DFT results

Q: What does r2SCAN give for Ni₅SiB (Cc, no. 9)?
A: The volume is 10.1 Å³ per atom.

Q: What does r2SCAN give for Ba₇Mn₆O₁₉ (C2/m, no. 12)?
A: The volume is 13.5 Å³ per atom.

In experiments on KPt2S3 (R-3m), the volume is 22.63 Å³/atom (diffraction).
Task: estimate the r²SCAN+rVV10 result for KPt2S3 (R-3m).
Answer: volume 22.5 Å³ per atom

Task: estimate the r2SCAN result for Tm3Ag3Sb4 (I-43d).
Answer: volume 23.8 Å³ per atom

Q: What does r²SCANh give for La₂₄LuGa₇O₄₈ (Cm, no. 8)?
A: The volume is 15.8 Å³ per atom.

Q: What does HSE06 give for Ba8In8O19 (Cm)?
A: The volume is 17.3 Å³ per atom.

Experiment gives Mg2Hg (Pnma) a volume of 21.05 Å³/atom (diffraction).
Q: What does r2SCAN give for Mg₂Hg (Pnma, no. 62)?
A: The volume is 20.9 Å³ per atom.

Experimentally, Sr2CdAs2 (Cmc21) has a volume of 28.52 Å³/atom (150 K, diffraction).
Q: What does r2SCAN give for Sr₂CdAs₂ (Cmc2₁, no. 36)?
A: The volume is 29.0 Å³ per atom.

Q: What does r²SCAN+rVV10 give for Sr₂IrSi (R3m, no. 160)?
A: The volume is 31.0 Å³ per atom.

Q: What does r2SCAN give for Mo7Cr (R-3m)?
A: The volume is 15.3 Å³ per atom.

Q: What does r2SCAN give for Zr₃IrS (Cmcm, no. 63)?
A: The volume is 19.8 Å³ per atom.

Task: estimate the HSE06+D3 result for In₂SnSe (I4̄2d, no. 122).
Answer: volume 31.6 Å³ per atom

Task: estimate the r2SCAN result for Y₆Bi₁₇CoO₃₆ (P1, no. 1).
Answer: volume 17.2 Å³ per atom

Measurements on Ti2N (I41/amd) find a volume of 12.58 Å³/atom (diffraction).
Task: estimate the r2SCAN result for Ti₂N (dititanium nitride) (Cmcm, no. 63).
Answer: volume 12.7 Å³ per atom

Q: What does r²SCAN+U give for Cs₃BaCu₄(SO₄)₈ (P1, no. 1)?
A: The volume is 14.5 Å³ per atom.

Task: estimate the HSE06+D3 result for Ba₂Cu₂ZrS₅ (C2/m, no. 12).
Answer: volume 21.1 Å³ per atom

Task: estimate the PBEsol result for Zr₂Zn₃Al (R3̄m, no. 166).
Answer: volume 16.4 Å³ per atom

Task: estimate the r2SCAN result for Co₂AlO₄ (Imma, no. 74).
Answer: volume 9.4 Å³ per atom

Q: What does r2SCAN give for L12 Pt₃Cd?
A: The volume is 16.0 Å³ per atom.

Q: What does r2SCAN give for ScIr₂Ga₇ (I4/mmm, no. 139)?
A: The volume is 17.0 Å³ per atom.

Task: estimate the r²SCAN+rVV10 result for Sc5S7 (C2/m).
Answer: volume 19.1 Å³ per atom

Task: estimate the r2SCAN result for Hf₄CN (I4₁md, no. 109).
Answer: volume 15.8 Å³ per atom

In the lab, NbSeBr3 (P2/c) shows a volume of 28.31 Å³/atom (293 K, diffraction).
Task: estimate the r²SCAN+rVV10 result for NbSeBr3 (P2/c).
Answer: volume 28.3 Å³ per atom

Task: estimate the HSEsol result for LaV₃O₉ (C222₁, no. 20).
Answer: volume 15.9 Å³ per atom

Measurements on Au6Hg5 (P63/mcm) find a volume of 19.54 Å³/atom (diffraction).
Q: What does r2SCAN give for aurihydrargyrumite (Au₆Hg₅)?
A: The volume is 20.4 Å³ per atom.

Task: estimate the r²SCAN+U result for Cr(SO₄)F (C2/c, no. 15).
Answer: volume 11.4 Å³ per atom

Q: What does PBEsol give for Mg₆Ir (Cmcm, no. 63)?
A: The volume is 20.1 Å³ per atom.

Task: estimate the r2SCAN result for ScNi3Ga2 (C2/m).
Answer: volume 13.4 Å³ per atom

As measured, Ge (P43212) has a volume of 20.45 Å³/atom (diffraction).
Q: What does r2SCAN give for Ge (germanium) (P4₃2₁2, no. 96)?
A: The volume is 20.9 Å³ per atom.

As measured, SrCl2 (Fm-3m) has a volume of 28.30 Å³/atom (diffraction).
Q: What does r²SCAN+rVV10 give for fluorite-type strontium dichloride?
A: The volume is 28.0 Å³ per atom.

Q: What does r2SCAN give for Cs₈Mg₃Hg(SeO₄)₈·24H₂O (P1̄, no. 2)?
A: The volume is 12.5 Å³ per atom.

Measurements on ZnGeP2 (I-42d) find a volume of 20.05 Å³/atom (diffraction).
Task: estimate the r²SCANh result for chalcopyrite-type zinc germanium diphosphide.
Answer: volume 19.9 Å³ per atom